{"formula": "γ-LiAlO2", "case": "(0 0 1) surface, 9.4 Å thick", "xc": "DFT-PBEsol", "ionization energy [eV]": 6.36}
{"formula": "Mo4S6TeSe", "case": "freestanding sheet", "xc": "WC", "remark": "doubtful", "ionization energy [eV]": 5.68}
{"formula": "C2Si", "sg": "No. 156", "case": "(11-20) surface, 4.4 Å thick", "xc": "DFT (LDA)", "remark": "doubtful: it includes the strain energy of another functional's geometry", "surface energy [J/m2]": 2.37}
{"formula": "PdPt3Ge2Si2", "sg": "No. 6", "xc": "DFT-PBE", "density [g/cm³]": 11.52, "mean distance to the nearest neighbour [Å]": 2.455, "lattice constant a [Å]": 5.738, "lattice constant b [Å]": 3.670, "lattice constant c [Å]": 6.115, "β of the conventional cell [°]": 90.31}
{"formula": "SnGe2O6", "sg": "No. 15", "case": "(0 0 1) surface, 7.9 Å thick", "xc": "DFT-r2SCAN", "electron affinity [eV]": 5.85}
{"formula": "SnBiSbTe4", "sg": "No. 160", "case": "freestanding sheet, 1 ML", "xc": "DFT (LDA)", "cleavage energy [J/m2]": 0.30}
{"formula": "IrCoNiSi6", "sg": "No. 44", "case": "(1 0 0) surface, 3.8 Å thick", "xc": "DFT-PBEsol", "mean distance to the nearest neighbour [Å]": 2.298, "distance between the film's outermost nuclei [Å]": 2.025, "shortest distance between two atoms [Å]": 2.282}
{"formula": "GaP3O9", "sg": "No. 9", "xc": "DFT (LDA)", "remark": "doubtful: it includes the strain energy of another functional's geometry", "formation energy [eV/atom]": -2.36}
{"formula": "TiTa2VO8", "sg": "P2/m", "xc": "DFT-PBE", "net magnetic moment [μB/atom]": 0.23}
{"formula": "BiSbBr6", "case": "freestanding sheet", "xc": "DFT-PBE", "formation energy [eV/atom]": -0.80}
{"formula": "Pd", "sg": "Fm-3m", "case": "(001) surface, 15.5 Å film", "xc": "WC", "density of states within about 0.2 eV of the Fermi level [states/eV per atom]": 2.172}
{"formula": "TiO2", "sg": "No. 20", "case": "point defect F(O) (site 3 of 3), 1/24 substitution", "xc": "B3LYP", "remark": "doubtful", "net spin moment of the cell [μB]": 1}
{"formula": "MnCdV2O7", "sg": "C2", "xc": "r2SCAN+rVV10", "net magnetic moment [μB/atom]": 0.45}
{"formula": "MoSSe", "sg": "No. 156", "case": "neutral point defect Vac(Se) (site 4 of 4), relative to the pure elements, supercell of 36 atoms", "xc": "optB88-vdW", "remark": "doubtful: it includes the strain energy of another functional's geometry", "formation energy [eV]": 2.22}
{"formula": "BPSO3", "sg": "No. 1", "xc": "DFT-PBEsol", "mean electron effective mass [m_e]": 1.16}
{"formula": "NiCu2", "sg": "No. 139", "case": "(0 0 1) surface, 10.6 Å thick", "xc": "SevenNet-l3i5 (machine-learned potential)", "surface energy [J/m2]": 1.46}
{"formula": "B3 ZnO", "case": "point defect In(Zn), 1/16 substitution", "xc": "DFT-PBE", "remark": "doubtful", "substitution energy [eV]": 0.53}
{"formula": "cubic AlF3", "case": "neutral point defect Vac(F), 32-atom host supercell, Al-rich regime", "xc": "DFT (LDA)", "remark": "doubtful: it includes the strain energy of another functional's geometry", "formation energy [eV]": 2.23}
{"formula": "MoSeTe", "sg": "No. 164", "case": "freestanding sheet, 2-layer slab", "xc": "HSE06@PBE", "electron affinity [eV]": 4.01}
{"formula": "sphalerite ZnSe", "case": "(1 1 0) surface, 6.1 Å thick", "experimental value": "ionisation energy = 6.82 eV ((110) face)", "xc": "DFT-HSE06", "ionization energy [eV]": 6.35}
{"formula": "SiSe2", "sg": "I-42d", "experimental value": "SiSe2 (Ibam): formation enthalpy = -0.61 eV/atom (298 K, thermochemical tables)", "xc": "DFT-r2SCAN", "remark": "doubtful: it includes the strain energy of another functional's geometry", "formation energy [eV/atom]": -0.50}
{"formula": "Cs2O", "sg": "No. 166", "case": "(11-20) surface, 4.3 Å thick", "experimental value": "bulk Cs2O (R-3m): band gap = 2.0 eV (approximate)", "xc": "DFT-r2SCAN", "calculated band gap [eV]": 1.03}
{"formula": "GeSi2N4", "sg": "No. 11", "case": "point defect Al(Ge), 1/4 substitution", "xc": "MACE-MPA-0 (machine-learned potential)", "substitution energy [eV]": -1.74}
{"formula": "ZrTi2N3", "sg": "Immm", "case": "(001) surface, 18.6 Å film", "xc": "DFT-PBE", "density of states within about 0.2 eV of the Fermi level [states/eV per atom]": 0.441}